r²SCAN gives Pr$_2$Ti$_2$O$_5$S$_2$ (I4/mmm) a ⟨q$_{Bader}$⟩(Pr) of 2.07 e, a ⟨q$_{Bader}$⟩(Ti) of 2.32 e, a ⟨q$_{Bader}$⟩(O) of -1.24 e and a ⟨q$_{Bader}$⟩(S) of -1.30 e.
r²SCAN+rVV10 gives Cs3KBi2O5 (Cm) a d$_{NN}$(Bi–O) of 2.02 angstrom, a d$_{NN}$(K–O) of 2.64 angstrom and a d$_{NN}$(Cs–O) of 2.94 angstrom.
HSE gives KH$_2$SeI (Pmma) a calculated direct band gap of 4.68 eV, a calculated band gap with SOC of 4.44 eV and a calculated min. direct gap (incl. SOC) of 4.44 eV.
r²SCAN gives TiNbPd (P$\bar{3}$m1) an absorption cross section per unit volume of a small sphere in water from 400 to 700 nm of 11 μm²/μm³ and an absorption cross section per unit volume of a small sphere in water from 700 to 1350 nm of 3.0 μm²/μm³.
r²SCAN+rVV10 gives C$_{12}$H$_{16}$Cl$_4$N$_2$O$_6$Pt (P$\bar{1}$) a N 2p orbital occupancy per atom of 2.9, a band center ε_2p − E$_{VBM}$ of occupied N states of -7.09 eV, a H 1s orbital occupancy per atom of 0.5, a band center ε_1s − E$_{VBM}$ of occupied H states of -7.30 eV, a Pt 5d orbital occupancy per atom of 8.6 and a band center ε_5d − E$_{VBM}$ of occupied Pt states of -1.50 eV.
r²SCAN gives ScFe$_5$ (F$\bar{4}$3m) an absorption cross section per unit volume of a small sphere in water from 400 to 700 nm of 14 μm²/μm³ and an absorption cross section per unit volume of a small sphere in water from 700 to 1350 nm of 3.9 μm²/μm³.
r²SCAN predicts that LaZrPd2 (P4/mmm) has an absorption cross section per unit volume of a small sphere in water from 400 to 700 nm of 20 μm²/μm³ and an absorption cross section per unit volume of a small sphere in water from 700 to 1350 nm of 7.3 μm²/μm³.
HSE predicts that NaPaGeO$_5$ (C2/c) has a calculated band gap of 5.34 eV.
r²SCAN+rVV10 gives La$_2$SbN (Pnma) a heat of formation of -1.55 eV/atom.
r²SCAN+U+rVV10 predicts that FeH$_2$Cl$_2$ (Cccm) has an AFM ordering temperature (T$_N$) of 43 K, a T$_{MF}$ of 98 K, a Weiss temperature of -103 K, a magnon bandwidth of 13 meV, a maximum magnon velocity of 5.4 km s⁻¹ and a minimum magnon velocity v$_{min}$ of 0.70 km s⁻¹.
HSE gives La2Ir3AuSn4 (P-4m2) a calculated band gap of 0.00 eV.
r²SCAN predicts that Zr$_2$Ru$_5$AlB$_2$ (P4/mbm) has an absorption cross section per unit volume of a small sphere in water from 400 to 700 nm of 9.1 μm²/μm³ and an absorption cross section per unit volume of a small sphere in water from 700 to 1350 nm of 6.3 μm²/μm³.
r²SCAN+rVV10 shifted to the HSE06 gap predicts that C10H12ClN3O3S (Cc) has an absorption threshold for vertical transitions at α = 1 μm⁻¹ of 4.88 eV, a calculated onset–gap separation (E$_{onset}$ − E$_{gap}$) of 0.00 eV, an absorption threshold for vertical transitions at α = 10 μm⁻¹ of 4.96 eV, a direct optical absorption coefficient α at λ = 589 nm of 0.00 per μm and a theoretical maximum power conversion efficiency of a 0.5 μm thick solar cell from direct absorption of 0.0 %.
r²SCAN gives Ba(SCN)$_2$ (C2/c) a Ba 5p orbital occupancy per atom of 6.0, a band center ε_5p − E$_{VBM}$ of occupied Ba states of -11.30 eV, a C 2p orbital occupancy per atom of 2.1, a band center ε_2p − E$_{VBM}$ of occupied C states of -3.78 eV, a N 2p orbital occupancy per atom of 3.8 and a band center ε_2p − E$_{VBM}$ of occupied N states of -3.09 eV.
r²SCAN predicts that Rh5In7 (I4mm) has a ρ × λ (worst axis) of 30.2 ×10⁻¹⁶ Ω m².
In the lab, Bi2O2Se (I4/mmm) shows a hole mass of 2.41 m_e (single crystal, longitudinal, ARPES). r²SCAN+rVV10 predicts that Bi$_2$O$_2$Se (C2/c) has a CB effective mass m$_n$* within the layers of 0.30 mₑ, a m$_e$* (DOS) of 0.53 mₑ, an effective conduction band density of states (300 K) of 9.6e+18 per cm³, an energy of the next conduction band above the lowest one of 1.06 eV, a hole mass of 1.2 mₑ and a hole eff. mass (in-plane) of 1.1 mₑ.